1. AlB2-type CrB2, under uniaxial strain of +1% in the [0001] direction: LAK density of states within about 0.4 eV of the Fermi energy 0.442 states/eV per atom, largest local spin magnetic moment μ_spin 2.261 μ_B; vs experimental value: unstrained CrB2 (hexagonal C32 (AlB2-type), P6/mmm): ordered moment 0.5 μB (single crystal, for Cr, neutron scattering)
2. CuAgIrBr6 (R3): PBEsol+DMFT largest long-lived d-shell local moment in the paramagnetic state 0.001 μ_B, instantaneous d-shell moment (maximum over sites) 0.090 μ_B, ratio of the quasiparticle effective mass to the band mass 1.000
3. LiSeAsS (Cm), biaxially strained by +0.5% in the (100) plane: SCAN (remark: doubtful) direction-averaged hole mass mh (harmonic mean) 0.325 mₑ
4. Y3IrAl3SnGe (P-6), under uniaxial strain of +0.75% in the [11-20] direction: MACE-MPA-0 (machine-learned potential) volume 21.1 Å^3/atom
5. NbMn8Ni3 (P3m1): SevenNet-l3i5 (machine-learned potential) B0 258 GPa
6. C6Al2Cl10N2S4 (P-1), 1.5 GPa: rVV10 direction-averaged hole mass mh (harmonic mean) 2.861 mₑ
7. MgZr2Mo (P4/mmm), +2.25% uniaxial strain along [001]: r2SCAN+rVV10 density of states within about 0.2 eV of the Fermi energy 0.916 states/eV per atom, mean magnitude of the group velocity on the Fermi surface 3.215 10⁵ m/s, energy relative to the unstrained structure 1.571 meV per atom, σ (uniaxial, tension positive) 1.088 GPa
8. InAl2C (R-3m): HSE06 hybrid DFT (remark: doubtful: it includes the strain energy of another functional's geometry) enthalpy of formation -0.01 eV per atom
9. CaCuAsF (P4/nmm): TM (remark: doubtful: it includes the strain energy of another functional's geometry) enthalpy of formation -1.80 eV per atom
10. InAlAs2 (P3m1), biaxially strained by -2% in the (11-20) plane: r2SCAN meta-GGA (remark: without LO-TO splitting) highest Γ-point phonon frequency 364 1/cm
11. Co3Ni8 (C2/m): SOGGA density of states within about 0.4 eV of the Fermi energy 1.276 states/eV per atom, degree of spin polarisation around EF -68.63 %, largest local spin magnetic moment μ_spin 1.709 μ_B
12. SnSi2O6 (C2): DFT (PBEsol) static dielectric constant ε0 5.8
13. Mg2Y3 (P4/mmm), 4.5 GPa: HSE06 hybrid DFT density of states within about 0.2 eV of the Fermi energy 0.802 states/eV per atom
14. CS2 (P42/mnm), at 2 GPa: DFT-LDA lowest ω_opt(Γ) (< 0 if imaginary) 82.31 1/cm
15. ZrPtSn2S8 (C2/m): DFT (PBEsol) volume 22.1 Å^3/atom
16. Al2PAs (P-3m1): HSE06 hybrid DFT density of states within about 0.4 eV of the Fermi energy 0.139 states/eV per atom